HfLiGe (I4/mmm) by PET-MAD-S 1.6 (machine-learned potential) => atomic volume 17.2 Å^3/atom
Au$_2$BiSbSe$_4$ (Cc, no. 9), lattice fixed to that of Au$_2$BiSbS$_4$ by DFT (PBE) => hole conductivity effective mass (directional harmonic mean) 0.698 m₀
V$_6$CN$_5$ (P2/m, no. 10), -1% (001) biaxial strain by GFN1-xTB (tight binding) => atomic volume 8.3 Å^3/atom
WMo$_3$Se$_5$Te$_3$ (P3m1, no. 156) by rev-vdW-DF2 => heat of formation -0.46 eV per atom
ScIrSi$_3$ (I4mm, no. 107) by SevenNet-0 (machine-learned potential) => bulk modulus 130 GPa
PtHf$_4$C$_4$Sn (P3m1, no. 156) by r2SCAN+rVV10 (remark: doubtful: it includes the strain energy of another functional's geometry) => heat of formation -0.33 eV per atom
C (R-3) by DFT (r2SCAN) => lowest optical phonon frequency at Γ (imaginary shown as negative) 730.4 cm-1, ε$_∞$ (isotropic average) 7.101, n$_∞$ (orientational average) 2.665, n$_e$ − n$_o$ -0.055; vs lab value: C (diamond): refractive index = 2.4173 (at 589.3 nm, 293 K, relative to air); C (diamond, Fd-3m): electronic permittivity = 5.7 (from n squared); C (graphite, P63/mmc): size of the birefringence = 0.5 (single crystal)
tellurium disulfide (TeS$_2$) (P4$_3$2$_1$2, no. 96) by DFT (PBE) => lowest optical phonon frequency at Γ (imaginary shown as negative) 36.48 cm-1
RuNbO$_4$ (Cmmm, no. 65), +0.8% (100) biaxial strain by DFT (PBEsol) => longest center-to-vertex distance in the Ru coordination polyhedron 2.029 Å, strain perpendicular to the (100) plane -0.470 %
MoTe$_4$Br (P$\bar{1}$, no. 2), at a pressure of 4 GPa by r2SCAN+D3(BJ) => hole conductivity effective mass (directional harmonic mean) 0.570 m₀
Ce$_3$TaO$_6$Cl$_3$ (P6$_3$/m, no. 176), +0.8% (0001) biaxial strain by PET-OMat-S (machine-learned potential) => strain-induced change in total energy 0.913 meV atom⁻¹, mean biaxial stress (tension positive) 1.143 GPa
AuCu3-type ThSn$_3$ by rSCAN => calculated band gap 0.00 eV; vs lab value: band gap = 0 eV (L1_2, a metal, no gap)
HfTi$_2$Nb$_2$N$_5$ (R3m, no. 160) by MACE-MPA-0 (machine-learned potential) => isotropic shear modulus μ (Hill approximation) 123.1 GPa, aggregate Young's modulus Y (VRH) 322.3 GPa, elastic constant C$_{11}$ 444.7 GPa, elastic constant C$_{12}$ 180.1 GPa, elastic constant C$_{13}$ 227.1 GPa, elastic constant C$_{33}$ 381.4 GPa
HfZrBr4Cl4 (P2), +3% uniaxial strain along [100], other dimensions held by PBE+D3(BJ) => average nearest-neighbor distance 2.472 Å, shortest bond length from Cl to its first coordination sphere 2.316 Å, longest center-to-vertex distance in the Cl coordination polyhedron 2.642 Å
KLaZr$_2$O$_6$ (Amm2, no. 38) by DFT (PBE) (remark: doubtful) => m$_e$* 0.83 m₀
PZO (PbZrO$_3$) (I4/m, no. 87) by DFT (PBE) => atomic volume 18.1 Å^3/atom; vs lab value: PbZrO3 (Pbam): volume = 14.27 Å³/atom (100 K, diffraction)
PbTiO3 (Amm2), on the lattice of PbZrO3 by DFT (LDA) => hole conductivity effective mass (directional harmonic mean) 0.614 m₀
K$_5$CuSb$_2$ (R$\bar{3}$m, no. 166) by r2SCAN+D3(BJ)-ATM (remark: without LO-TO splitting) => ω$_{max}$(Γ) 248 cm-1
PbSiGe$_2$ (P3m1, no. 156), -0.75% uniaxial strain parallel to [11$\bar{2}$0] by DFT (PBEsol) => atomic volume 25.9 Å^3/atom
AlB$_5$N$_4$P$_2$ (Cm, no. 8), at a pressure of 2 GPa by PBE0@PBE => calculated smallest direct gap 3.043 eV
PZT 50/50 (Pb$_2$ZrTiO$_6$) (I4mm, no. 107), at a pressure of 5 GPa by DFT (PBE) => atomic volume 13.3 Å^3/atom
HfTaMoC$_3$ (C2, no. 5) by PET-MAD-S 1.6 (machine-learned potential) => atomic volume 11.2 Å^3/atom
Ta$_{10}$Ge$_3$Si$_3$ (Fmm2, no. 42), +2.4% uniaxial strain parallel to [100] by DFT (PBE) => atomic volume 16.6 Å^3/atom
WTiO$_4$ (Cmmm, no. 65) by SCAN => density of states within about 0.2 eV of the Fermi energy 0.611 states/eV per atom